Calculated properties

black orthorhombic PbCsI3, under biaxial strain of -0.75% in the (001) plane by DFT-HSE06 → calculated electronic band gap 3.27 eV
GaTaO2 (R-3m) by DFT-HSE06 → calculated electronic band gap 0.00 eV
SnMoSSe3 (Cm), in the HfSnSSe3 lattice by r²SCAN+rVV10 → calculated electronic band gap 0.00 eV
ordered MgS0.5Se0.5 (P4/mmm) by rSCAN → calculated electronic band gap 2.77 eV
C12H7NO3 (P-1), at 1 gigapascals by HISS → calculated electronic band gap 3.12 eV
CrSnInCl6 (P3), strained +3% in shear between [1-100] and [11-20] by rVV10 → calculated electronic band gap 1.47 eV
GaNiTi4N2 (P-6m2), -1.5% uniaxial deformation along [1-100] by DFT-r2SCAN → calculated electronic band gap 0.00 eV
Mn3B4 (Immm), at 16 GPa by v2-sregTM → calculated electronic band gap 0.00 eV; vs experimental value: Mn3B4 (Immm) at ambient pressure: band gap 0 eV (metallic, no gap)
CaAgTeCl (R-3m) by HSE06+D3 → calculated electronic band gap 2.61 eV
Y3Li2SrS6 (C2/m) by DFT-HSE06 → calculated electronic band gap 0.00 eV
ordered Ga0.4Sc0.6N (C2/m) by DFT-HSE06 → calculated electronic band gap 2.22 eV
BaP2O6 (C2/c), in the BaAs2O6 lattice by r²SCAN0 → calculated electronic band gap 7.44 eV
SnSi4C (Imm2), -3.6% biaxial strain in the (001) plane, other dimensions held by DFT-r2SCAN → calculated electronic band gap 0.00 eV
rhombohedral S (R-3), at 2 GPa by HSE06+D3 → calculated electronic band gap 3.10 eV; vs experimental value: S (Fddd) at ambient pressure: band gap 2.65 eV (298 K)
ordered Hf0.625Zr0.375N (P2/m), under biaxial strain of -2.25% in the (001) plane by DFT-PBEsol → calculated electronic band gap 0.00 eV
tellurite (TeO2), under biaxial strain of -4.5% in the (001) plane by AK13 → calculated electronic band gap 2.93 eV; vs experimental value: unstrained TeO2 (Pbca): optical gap 3.7 eV (optical absorption)
CuSrOF (P4/nmm) by DFT (LDA) → calculated electronic band gap 0.00 eV
InLiRb2H6 (Fm-3m) by DFT-HSE06 → calculated electronic band gap 2.05 eV
UBa2P2O10 (C2/m), under biaxial strain of +2.25% in the (100) plane by DFT-HSE06 → calculated electronic band gap 4.33 eV
Mg3HfTi2Ag6 (Cmmm), +1% uniaxial strain along [100] by HISS → calculated electronic band gap 0.00 eV
V2ZnSe4 (C2/m), under biaxial strain of +0.5% in the (001) plane by DFT-PBEsol → calculated electronic band gap 0.00 eV
Cr3S4 (R-3), at 2 gigapascals by mBEEF → calculated electronic band gap 0.00 eV
Co4NiAl3 (P4mm), +1.12% shear strain between [001] and [100] by TM → calculated electronic band gap 0.00 eV
Sn3HfO8 (P2), at 12 gigapascals by mBJ → calculated electronic band gap 4.70 eV
NiRh2Cs2S4 (Cmcm) by DFT-HSE06 → calculated electronic band gap 1.33 eV
Pb4Si3 (R3m), in the Sn4Si3 lattice by SCAN → calculated electronic band gap 0.00 eV
Mn5Ir4 (I4/mmm), at 3 GPa by DFT-HSE06 (remark: not the ground state; doubtful: the cell isn't fully relaxed) → calculated electronic band gap 0.00 eV
HfTeHI (R3m) by HSE06+D3 → calculated electronic band gap 2.03 eV
InVO4 (Cmcm), +3% biaxial strain in the (001) plane, other dimensions held by DD-r²SCANH → calculated electronic band gap 5.82 eV
Cu2Pd3W (P4/mmm) by DFT-HSE06 → calculated electronic band gap 0.00 eV
SnSeS (P2/m) by DFT-HSE06 → calculated electronic band gap 0.00 eV; vs experimental value: SnSeS (alloy, P-3m1): band gap 1.59 eV (nanostructure, diffuse reflectance)
ordered AlP0.75Sb0.25 (P-4m2) by DFT-HSE06 → calculated electronic band gap 1.27 eV